First-principles data

NbPd₂Zn (I4/mmm, No. 139) | DFT (r2SCAN) | cell volume per atom: 15.1 Å3/atom
TaRhPt₂ (P4/mmm, No. 123) | TM | N(E) within ~0.2 eV of E_F: 0.269 states/eV per atom | avg. Fermi velocity v_F: 3.536 10⁵ m/s
Zr₂Ni₂Sn (Cmmm, No. 65) | PBEsol+DMFT | long-time d-shell moment in the paramagnet (maximum over sites): 0.039 μ_B | largest instantaneous d-shell moment m_inst: 1.037 μ_B | mass enhancement factor: 1.093
Pt2SeS (Fmmm), -2.25% uniaxial strain along [100], other dimensions held | OFR2 | theoretical lowest direct band-gap energy E_dir: 0.217 eV
ordered TlAuSe₁.₅S₀.₅ (Amm2, No. 38), +2.4% uniaxial strain along [010], other dimensions held | hybrid DFT (HSE06) (remark: doubtful) | theoretical lowest direct band-gap energy E_dir: 1.292 eV
alpha-PbO2-type germanium oxide | DD-RSH-CAM | theoretical energy gap: 5.56 eV; vs experiment: GeO2 (rutile, P42/mnm): band gap 4.68 eV (10 K, optical absorption)
ordered In₀.₂Ga₀.₈As₀.₄Sb₀.₆ (Imm2, No. 44), +2% biaxial strain in the (001) plane, other dimensions held | DFT (r2SCAN) (remark: without LO-TO splitting) | maximum zone-center phonon frequency (no LO-TO splitting): 236 cm⁻¹
Sn4SSe3 (Pmmm) | hybrid DFT (HSE06) | theoretical energy gap: 0.00 eV; vs experiment: Sn4SSe3 (alloy, Pnma): band gap 0.99 eV (77 K)
InAlP2 (Pmm2) | DFT (r2SCAN) | cell volume per atom: 22.9 Å3/atom
CsNaPdH2 (I4mm) | DFT (LDA) (remark: doubtful) | orientationally averaged electronic relative permittivity ε_r,∞: 11.00 | mean long-wavelength refractive index: 3.317
CoNiAg (I4mm) | DFT (r2SCAN) | N(E) within ~0.2 eV of E_F: 0.730 states/eV per atom | avg. Fermi velocity v_F: 3.100 10⁵ m/s | spin polarization near the Fermi level: -65.85 % | maximum site-projected spin moment: 2.044 μ_B
Pb₅SnS₄Se₂ (P3̄m1, No. 164), +2.4% biaxial strain in the (11-20) plane, other dimensions held | SevenNet-l3i5 (machine-learned potential) (remark: without LO-TO splitting) | maximum zone-center phonon frequency (no LO-TO splitting): 224 cm⁻¹